DFT results

1. LuIn3C3 [P63/mmc]: DFT-r2SCAN C13 56.47 GPa, C33 188.3 GPa, C44 77.47 GPa, Poisson's ratio (Hill) 0.229, longitudinal acoustic velocity (polycrystalline average) 5.313 km/s, shear sound speed (polycrystalline) 3.148 km/s
2. MoPt5 [P-62m]: DFT-r2SCAN average volume per atom 15.3 A^3/atom
3. trigonal LaLuO3 [#156]: DFT (LDA) hole conductivity effective mass (directional harmonic mean) 1.155 m_0
4. trigonal Re3S5Se [#156]: r2SCAN+rVV10 average DOS within approximately ±0.2 eV of the Fermi level 0.887 states/eV per atom
5. tetragonal Ti4CoCu3 [#107], under biaxial strain of +0.8% in the (001) plane: SevenNet-l3i5 (machine-learned potential) total energy per atom referenced to zero strain 0.880 meV/atom, mean in-plane stress (negative in compression) 1.261 GPa
6. rhombohedral Bi2RuAlO6 [#148], under biaxial strain of +0.5% in the (0001) plane: HSEsol calculated band gap E_g 0.00 eV
7. trigonal Hf2C [#164]: MS1 (remark: doubtful: it includes the strain energy of another functional's geometry) E_f -0.65 eV/atom
8. hexagonal VNiSi [#194]: DFT-HSE06 average DOS within approximately ±0.2 eV of the Fermi level 0.466 states/eV per atom, arithmetic mean of the Voigt and Reuss shear moduli 79.74 GPa, Young's modulus (Voigt–Reuss–Hill average) 214.1 GPa, energy relative to the Pnma phase 96.06 meV/atom, Poisson's ratio (Hill) 0.342, longitudinal acoustic velocity (polycrystalline average) 7.142 km/s
9. trigonal KFeAlH6 [#149]: HSEsol (remark: doubtful) hole conductivity effective mass (directional harmonic mean) 9.100 m_0
10. monoclinic Ni4AgSn [#12]: SevenNet-0 (machine-learned potential) average volume per atom 13.6 A^3/atom
11. tetragonal Ni5MgAs [#123]: DFT-r2SCAN average volume per atom 12.3 A^3/atom
12. trigonal Ca2PdAu3Ga2 [#156]: DFT-PBEsol lowest optical-branch frequency at the BZ center (negative for an imaginary mode) 55.42 cm^-1
13. LiAlSe2 [I-42d]: AM05 calculated smallest valence-to-conduction band gap at the same k-point 3.155 eV [lab value: LiAlSe2 (Pna21): band gap = 3.6 eV (powder, optical band gap)]
14. rhombohedral Mg2In3 [#166]: SevenNet-0 (machine-learned potential) C44 6.85 GPa, Poisson's ratio (Hill) 0.431, longitudinal acoustic velocity (polycrystalline average) 2.971 km/s, shear sound speed (polycrystalline) 1.036 km/s, Debye temperature (elastic) 120.1 K
15. tetragonal Pb4HgSe2Te3 [#107]: HLE17 average DOS within approximately ±0.2 eV of the Fermi level 0.362 states/eV per atom
16. orthorhombic ZrTaPd8 [#65]: DFT-r2SCAN E_f -0.24 eV/atom